We ran r2SCAN shifted to the HSE06 gap on Cu1 O6 Pt1 Sr3 (C2/c, no. 15) and found that its energy at which direct absorption first reaches 1 per micrometre is 3.32 eV, its calculated absorption onset energy minus bandgap is 0.03 eV, its energy at which direct absorption first reaches 10 per micrometre is 3.50 eV, its linear absorption coefficient (direct transitions, 589 nm) is 0.00 per μm and its ideal solar conversion efficiency of a 0.5 micron thick PV cell without phonon-assisted absorption is 2.1 %.

When Cu1 O1 (P4$_2$/mmc, no. 131) is calculated with DFT (r2SCAN), the paramagnetic Curie–Weiss temperature is -246 K.

When ScMgRh2 (Fm-3m) is calculated with DFT (r2SCAN), the shortest Mg–Rh distance is 2.73 Å and the shortest Sc–Rh distance is 2.73 Å.

When Hg3 S4 Tl2 (C2/c, no. 15) is calculated with hybrid DFT (HSE06), the calculated minimum direct band gap is 2.38 eV, the calculated energy gap including spin-orbit interaction is 2.23 eV and the calculated lowest direct bandgap including spin-orbit interaction is 2.25 eV. Experimentally, it has an optical gap of 2.05 eV (at an unstated temperature).

We ran DFT (r2SCAN) on Sc3Ru3SiSb2 (P-62m) and found that its ω$_p$ is 3.75 eV, its rms electron group velocity at E$_F$ is 5.77 ×10⁵ m/s, its interconnect figure of merit ρλ is 20.7 ×10⁻¹⁶ Ω m², its lowest Drude plasma frequency is 1.17 eV, its ω$_p$,max is 6.29 eV and its ρλ along the most favorable axis is 7.54 ×10⁻¹⁶ Ω m².

When Cd1 Cs1 Pr1 Se3 (Cmcm, no. 63) is calculated with hybrid DFT (HSE06) (remark: 4f levels left out), the calculated bandgap energy is 3.0 eV.

When Al2 S2 Te1 (I4$_1$md, no. 109) is calculated with r2SCAN+rVV10, the CBM effective mass is 0.52 m_0.

We ran DFT (r2SCAN) on Fe5ZnGa2 (I4/mmm) and found that its ρλ product along the least favorable axis is 15.0 ×10⁻¹⁶ Ω m² and its spin polarization P of the electric current is 67 %.

When T-type Yb$_2$S$_3$ is calculated with r2SCAN+rVV10, the PDOS(E$_F$) of ytterbium 5d orbitals per eV per atom of Yb is 0.020, the PDOS(E$_F$) of ytterbium 4f orbitals per eV per atom of Yb is 0.61 and the PDOS(E$_F$) of sulfur 3p orbitals per eV per atom of S is 0.17.

When Li2 Rb2 Se4 Ti1 (P4$_2$/mcm, no. 132) is calculated with r2SCAN + spin-orbit coupling, the spin-orbit-induced spin splitting in the valence band is 0.00 meV, the coefficient α of the SOC-induced valence-band spin splitting is 0.00 eV Å, the conduction-band spin splitting Δ$_c$ is 0.00 meV and the spin-splitting strength α in the conduction band is 0.00 eV Å.

When CaYRh2 (P4/mmm) is calculated with DFT (r2SCAN), the Ca-site V$_{zz}$ is -0.56 ×10²¹ V/m², the asymmetry parameter η of the Ca EFG tensor is 0.00, the magnitude of the Ca quadrupole coupling constant is 0.554 MHz, the Ca NQR frequency ν$_{NQR}$ (highest line) is 0.119 MHz, the Y-site V$_{zz}$ is 1.34 ×10²¹ V/m² and the asymmetry parameter η of the Y EFG tensor is 0.00.

We ran DFT (r2SCAN) on Ag1 F3 K1 (Pnma, no. 62) and found that its B/G is 3.27, its longitudinal sound velocity v$_L$ is 4.03 km/s, its shear wave velocity is 1.88 km/s, its average acoustic velocity is 2.11 km/s, its Debye characteristic temperature is 249 K and its minimum lattice contribution to the thermal conductivity is 0.68 W m⁻¹ K⁻¹.

We ran DFT (r2SCAN) on Pr2Pt3Si5 (Ibam) and found that its ε$_1$ at 633 nm is 3.4 and its dielectric loss factor ε″ at 633 nm wavelength is 18.

We ran DFT (r2SCAN) on Cu3 La3 Pt1 (Imm2, no. 44) and found that its ε$_1$ at 633 nm is -5.4 and its dielectric loss factor ε″ at 633 nm wavelength is 12.

We ran DFT (r2SCAN) on Rh1 Ta2 Ti5 (Fmm2, no. 42) and found that its ħω_p (intraband, unscreened) is 4.27 eV, its minimum Drude plasma frequency over polarization directions is 4.04 eV, its lowest plasmon energy ħω_pl is 14.37 eV, its −Re(ε)/Im(ε) at a wavelength of 633 nm is 0.08, its percentage of solar radiation absorbed by an opaque slab is 36 % and its daylight transmittance of a 10 nm film is 19 %.

When Co1 O8 W2 Y1 (P2, no. 3) is calculated with r2SCAN+U, the logarithmic volume derivative of the magnetic moment is 0.11 and the bulk modulus B is 123 GPa.